First-principles data

[HSE06] α-BaCu4S3: calculated band-gap energy = 1.7 eV
[G0W0@HSE06] Ti2VO4 (C2/m), start: HSE06: QP energy gap Eg from HSE06-based G0W0 = 2.36 eV, smallest direct QP gap between same-spin bands from one-shot GW on HSE06 = 2.48 eV, spin splitting of the conduction band edge (HSE06+G0W0) = 0.00 eV, VBM spin splitting (G0W0, HSE06 starting point) = 0.00 eV
[r2SCAN] rock-salt MgS (Fm-3m): net magnetization = 0.0 Bohr magnetons per atom
[diffusion Monte Carlo on cohesion (with LDA's fixed nodes)] LiC3H2N7·H2O (P-1): DMC cohesive energy = 4.55 eV/atom
[r2SCAN+rVV10] CdGaSbTe (R3m), (11-20)-oriented surface: surface energy per unit area = 0.5 J/m^2
[r2SCAN] Al2IrO6 (Pnnm), (101)-oriented surface: valence band maximum below the vacuum level = 7.1 eV
[r2SCAN+U] LiVOF3 (P21): formation enthalpy = -3.0 eV/atom
[r2SCAN] GaAlAsP (Cc): volumetric mass density = 3.90 g/cm^3, signed distance to the hull of all other phases (positive above) = 19 meV per atom, E_coh per atom = 3.75 eV/atom
[r2SCAN+U] wurtzite CoO (P6_3mc): bulk modulus = 144 GPa [experiment: CoO (rock salt, Fm-3m): bulk modulus = 179.27 GPa (single crystal, 300 K, isothermal, Hill average, resonance)]
[r2SCAN] FeNiPt2 (P4/mmm): mean atomic volume = 14 Å³ per atom
[HSE06] K2NiF4-type Sr2SnO4 (I4/mmm): net magnetization = 0.0 Bohr magnetons per atom
[HSE06] Li2PdP2O7 (Imma): calculated band-gap energy = 3.1 eV
[r2SCAN] Th2AsON (P3m1): bulk modulus = 135 GPa
[r2SCAN] Na2Mo3Te3O16 (C2): formation enthalpy = -1.7 eV/atom
[r2SCAN] Y2SeS (R3m): volumetric mass density = 5.28 g/cm^3, signed distance to the hull of all other phases (positive above) = -7 meV per atom, E_coh per atom = 5.58 eV/atom, electronic DOS g(EF) = 0.12 per eV per atom
[r2SCAN+D4] NiAs-type ScTe (P63/mmc): net magnetization = 0.0 Bohr magnetons per atom
[r2SCAN] Sc3S2 (R-3m): calculated band-gap energy = 0.0 eV
[r2SCAN] ScCoSn (Pnma), (201)-oriented surface: surface energy per unit area = 1.4 J/m^2
[r2SCAN] Y3GaO6 (Cmc21): calculated minimum vertical gap between the valence and conduction bands = 4.55 eV [experiment: band gap = 5.49 eV (powder, UV-visible absorption)]
[HSE06] NiSO4 (Cmcm): formation enthalpy = -1.5 eV/atom [experiment: formation enthalpy = -873 kJ/mol (orthorhombic, 298 K)]
[r2SCAN+U] LiMnFeO4 (Imma): largest local moment = 3.98 μ_B, saturation magnetic polarisation Js = 0.33 T, energy of the lowest non-ferromagnetic order relative to the ferromagnetic state = -34 meV per magnetic atom
[the RPA on the bulk modulus (on r2SCAN's orbitals)] Mg5Se4S (R-3m): bulk modulus K calculated within the RPA = 71.5 GPa
[r2SCAN, Reuss's bound at 300 K] NdRhIn2 (Cmcm): r2SCAN Reuss-averaged bulk modulus at 300 K = 84.1 GPa
[r2SCANh] K3FeO4 (Pnma): band gap calculated with the r2SCANh hybrid functional = 1.62 eV
[HSE06] ferropseudobrookite (FeTi2O5): HSE06 bulk modulus = 190 GPa, shear modulus calculated with the HSE06 hybrid functional = 68 GPa, E (HSE06) = 182 GPa
[r2SCAN] Hf2Ni3Al5 (Cmc21), (100) surface, no spin: surface energy per unit area = 2.1 J/m^2
[r2SCAN] Mn2Pd3 (Cmcm), (010)-oriented surface: work function φ = 4.2 eV
[r2SCAN] NdCo12B6 (R-3m), (02-21)-oriented surface: surface energy per unit area = 2.4 J/m^2
[r2SCAN+rVV10] Sc2O2S (P6_3/mmc), (10-10)-oriented surface: surface energy per unit area = 1.1 J/m^2
[r2SCAN] β-B2O3 (Cmc21), (010) surface: surface energy per unit area = 0.6 J/m^2 [experiment: B2O3 (phase not stated): mean surface energy = 0.096 J/m² (solid)]
[r2SCAN] Ba2Ir3O8 (P-1): formation enthalpy = -1.6 eV/atom
[r2SCAN] V2CAs (P6_3/mmc): bulk modulus = 216 GPa